the (110) chalcopyrite silver gallium sulfide surface (8.2 Å thick film) was studied in PBE0@PBE, where its calculated band gap equals 3.4 eV. Experiment gives bulk AgGaS2 (chalcopyrite, I-42d) a band gap of 2.69 eV (300 K, direct).

The (010) surface of Si2N2O (Cmc21) (8.3 Å film) was studied in DFT (LDA), where its calculated band gap equals 2.9 eV.

Within DFT-PBE, cubic MoSBr (F-43m) is found to have a calculated band gap of 0.8 eV.

Zn2GeO4 (I-42d) was studied in HSE06@PBE, where its calculated band gap equals 3.9 eV. In experiments on Zn2GeO4 (R-3), the band gap is 4.68 eV.

Within rev-vdW-DF2, the (100) surface of Si5C2Ge3 (I-4m2) (5.4 Å film) is found to have a calculated band gap of 0.0 eV.

Within DFT-PBEsol, the (11-20) trigonal NiTeSe surface (P3m1) (9.2 Å thick film) is found to have a calculated band gap of 0.0 eV.

Within DFT (r2SCAN), the (111) antifluorite magnesium plumbide surface (4.0 Å thick film) is found to have a calculated band gap of 0.3 eV.

the (110) chalcopyrite Ga₂PAs surface (17.7 Å thick film) was studied in DFT (r2SCAN), where its calculated band gap equals 1.2 eV. Experimentally, bulk Ga2PAs (alloy, F-43m) has a band gap of 2.0 eV (300 K).

A two-dimensional (2D) nanosheet of orthorhombic SnGeSSe (Pmc2₁) (layer count 2) was studied in HSE06@PBE, where its calculated band gap equals 1.3 eV.

Within DFT (r2SCAN), the (11-20) trigonal Zn₂SrSb₂ surface (P-3m1) (9.0 Å thick film) is found to have a calculated band gap of 1.0 eV. Experimentally, bulk Zn2SrSb2 (P-3m1) has a band gap of 0.27 eV (polycrystal, thermal gap from the Seebeck maximum).

Within HSE06@PBE, the (100) surface of InGaS2 (Pmn21) (7.5 Å film) is found to have a calculated band gap of 2.1 eV.

Within rev-vdW-DF2, a two-dimensional (2D) nanosheet of rhombohedral GST124 (GeSb₂Te₄) (R3m) (1L) is found to have a calculated band gap of 0.4 eV.